- Al2InN3 (P-3m1, trigonal), uniaxially strained by +1% along [1-100]: r2SCAN lattice constant a 3.021 Å, lattice constant c 7.447 Å, density 5.987 g/cm³, mean distance to the nearest neighbour 2.092 Å, shortest distance from N to its first shell of neighbours 2.052 Å, longest distance from N to its first shell of neighbours 2.278 Å
- zircon-type lutetium orthovanadate (I41/amd, tetragonal): HSE06 lattice constant a 7.036 Å, lattice constant c 6.210 Å, density 6.264 g/cm³, mean distance to the nearest neighbour 1.789 Å, shortest distance from Lu to its first shell of neighbours 2.264 Å, longest distance from Lu to its first shell of neighbours 2.407 Å [measured: a = 7.023, c = 6.231 Å (powder XRD at ambient conditions), density 6.23 g/cm³ (zircon type)]
- CdS3Te2Zn4 (R3m, rhombohedral), under 4 GPa pressure: HSE06 lattice constant a 4.020 Å, lattice constant c 49.53 Å, density 5.212 g/cm³, mean distance to the nearest neighbour 2.379 Å, shortest distance from Te to its first shell of neighbours 2.543 Å, longest distance from Te to its first shell of neighbours 2.754 Å
- AlAs2In2Sb (I-4m2, tetragonal), under 4.5 GPa pressure: r2SCAN lattice constant a 4.231 Å, lattice constant c 17.84 Å, density 5.493 g/cm³, mean distance to the nearest neighbour 2.546 Å, shortest distance from As to its first shell of neighbours 2.452 Å, longest distance from As to its first shell of neighbours 2.599 Å
- HfIr2Ga (I4/mmm), -0.8% biaxial strain in the (001) plane: r2SCAN lattice constant a 4.155 Å, lattice constant c 7.162 Å, density 16.99 g/cm³, mean distance to the nearest neighbour 2.743 Å, shortest distance from Hf to its first shell of neighbours 2.743 Å, longest distance from Hf to its first shell of neighbours 2.938 Å
- Sn3Si7 (I-4m2), -1% biaxial strain in the (001) plane: r2SCAN lattice constant a 4.020 Å, lattice constant c 29.36 Å, density 3.868 g/cm³, mean distance to the nearest neighbour 2.460 Å, shortest distance from Si to its first shell of neighbours 2.393 Å, longest distance from Si to its first shell of neighbours 2.553 Å
- AlPSeZn (R3m, rhombohedral), +0.8% (0001) biaxial strain: r2SCAN lattice constant a 3.952 Å, lattice constant c 19.25 Å, density 3.871 g/cm³, mean distance to the nearest neighbour 2.373 Å, shortest distance from Zn to its first shell of neighbours 2.334 Å, longest distance from Zn to its first shell of neighbours 2.471 Å
- xenon difluoride (I4/mmm, tetragonal), under 6 GPa pressure: HSE06+D3 lattice constant a 3.892 Å, lattice constant c 6.874 Å, density 5.399 g/cm³, mean distance to the nearest neighbour 1.990 Å, shortest distance from F to its first shell of neighbours 1.990 Å, longest distance from F to its first shell of neighbours 1.990 Å [measured: XeF2 (body-centered tetragonal, I4/mmm) at ambient pressure: a = 4.315, c = 6.995 Å; XeF2 (tetragonal, I4/mmm) at ambient pressure: density 4.32 g/cm³ (calculated from crystal structure)]